Simulation summary

As measured, Ru (P63/mmc) has a volume of 13.55 Å³/atom (diffraction). Within PBEsol, Ru [Fm-3m] is found to have an atomic volume of 13.4 Å^3/atom.